DFT results

P substituting for N (site 1 of 2) in Ta3CN2 [Cm] (1 in 12) was studied in r²SCAN, where its density of states within about 0.4 eV of the Fermi energy equals 0.415 states/eV per atom. Within SevenNet-0 (machine-learned potential), the v_Si⁰ defect in sinoite (disilicon dinitride oxide) (30-atom supercell, elemental reference states) is found to have a formation energy E_f of 12.65 eV. A 2D sheet of Zn₂NCl [R3m, no. 160] (number of layers: 1) was studied in DFT-LDA (remark: doubtful), where its E_vac − E_CBM equals 3.98 eV. Within GGA-PBEsol, a (112̄0) slab of Ge₇C [P3m1, no. 156] (film thickness 5.7 Å) is found to have a density of states within about 0.2 eV of the Fermi energy of 0.210 states/eV per atom. Within MACE-MPA-0 (machine-learned potential), a (112̄0) slab of tungsten monophosphide (WP) [P6̄m2, no. 187] (film thickness 6.4 Å) is found to have an E_surf of 2.16 J m-2. CuAgLi₄Sb₂ [R3m, no. 160] was studied in GGA-PBE (remark: doubtful), where its CBM effective mass equals 0.07 m_0. A (100) slab of Ga₂InSb₃ [Imm2, no. 44] (film thickness 6.6 Å) was studied in PET-MAD-S 1.6+D3(BJ) (machine-learned potential), where its E_surf equals 0.66 J m-2. The Sc_Ti defect in 1T-titanium disulphide [P3̄m1, no. 164] (16.7% Sc-doped, under +3% (0001) epitaxial strain) was studied in GFN1-xTB (tight binding) (remark: doubtful: it relaxed to a cell whose proportions differ from the given one's by over 8%), where its density of states within about 0.4 eV of the Fermi energy equals 0.785 states/eV per atom. The N_O defect (site 2 of 4) in yttrium orthotantalate (YTaO₄) [P2₁, no. 4] (1 of 16 replaced) was studied in GGA-PBE, where its calculated largest spacing between adjacent energy levels near the Fermi level equals 2.222 eV and its calculated occupied-unoccupied gap equals 0.806 eV. Experimentally, undoped YTaO4 (P2/c) has a band gap of 5.1 eV (powder, absorption edge and luminescence excitation). Within DFT-LDA, GaIn₅As₆ [Pm, no. 6] is found to have an average nearest-neighbor distance around As (CN = 4) of 2.585 Å. Within GGA-PBEsol, a (110) slab of AuCoMn₂ [P4/mmm, no. 123] (film thickness 8.4 Å) (remark: not the ground state) is found to have a net magnetic moment μ of 2.26 μB/atom. S substituting for O in rock-salt ZnO [Fm-3m] (1 in 16) was studied in SevenNet-0 (machine-learned potential), where its substitution energy equals 2.43 eV. ZrPtSn [F-43m] was studied in HSE, where its calculated direct band gap equals 2.163 eV. A (100) slab of AuPS₄ [I4̄, no. 82] (film thickness 16.4 Å) was studied in HSEsol, where its E_vac − E_CBM equals 5.51 eV. Within GGA-PBEsol, the As_Ge defect in ordered Si₀.₅Ge₀.₅ [R3̄m, no. 166] (1 of 14 replaced) (remark: doubtful) is found to have a substitution energy of 0.43 eV. Within GGA-PBE, Ni₃CoSi₈ [Pm3̄m, no. 221] is found to have a density of states within about 0.4 eV of the Fermi energy of 0.215 states/eV per atom. The Se_P defect (4-fold site) in Ti₂FeP₂Cl₂ [P1, no. 1] (1 of 8 replaced) was studied in GGA-PBEsol (remark: doubtful: the cells may be in different spin or electronic states, so their differences needn't come from the stated change), where its substitution energy equals -0.60 eV. Within GGA-PBE, Hf₂CN [C2/m, no. 12] is found to have a density of states within about 0.4 eV of the Fermi energy of 0.255 states/eV per atom. A sheet of BiSbSeTe2 [R3m] (1 layer) was studied in PET-OMAD-S+D3(BJ) (machine-learned potential), where its ΔHf equals -0.07 eV/atom. Within r²SCAN, Ga₂Sc₂Mg [P4/mbm, no. 127] is found to have a density of states within about 0.4 eV of the Fermi energy of 0.623 states/eV per atom. Within GGA-PBE, a (101̄0) slab of aluminium nitride (AlN) (thickness ~14 Å, In replacing the outermost Al atoms) is found to have an ionization potential of 4.66 eV. GaBAsSb [R3m] was studied in GGA-PBEsol, where its ΔHf equals 0.07 eV/atom. Sb substituting for Ti (site 1 of 2) in HfZrTi2O8 [Imm2] (1 in 6) was studied in GGA-PBE, where its substitution energy equals 5.69 eV. Within r²SCAN, ScCu2GaO4 [P-3m1] is found to have a mean atomic volume of 11.8 Å^3/atom.